Simulation summary

Compound & Space group & Case & experiment & Theory & Remark & Highest optical phonon frequency at Γ [cm⁻¹] \\
\hline
Ba₂Zn₄AlGaGe₂ & Amm2 & - & - & r2SCAN & without LO-TO splitting & 275 \\
Ti₃Pd₅ & P4/mmm & biaxially strained by +3% in the (001) plane, cell otherwise fixed & - & MACE-MPA-0 (machine-learned potential) & without LO-TO splitting & 212 \\
CsCuC₂ & P4₂/mmc & - & highest zone-centre phonon 1945 cm⁻¹ (powder, Raman) & r2SCAN+D3(BJ) & without LO-TO splitting & 1990 \\
Ir₂FeNi & I4̄m2 & - & - & r2SCAN & without LO-TO splitting & 223 \\
In₃AlNSb₃ & Cm & - & - & PET-OMat-S (machine-learned potential) & without LO-TO splitting & 731 \\
TaW₂Ti₂ & I4/mmm & - & - & EAM (force field) & without LO-TO splitting & 273 \\
InAl3N4 & Amm2 & - & - & PBEsol & without LO-TO splitting & 738 \\
NbTiMn4 & F-43m & on the lattice of HfTiMn4 & - & PBEsol & without LO-TO splitting & 348 \\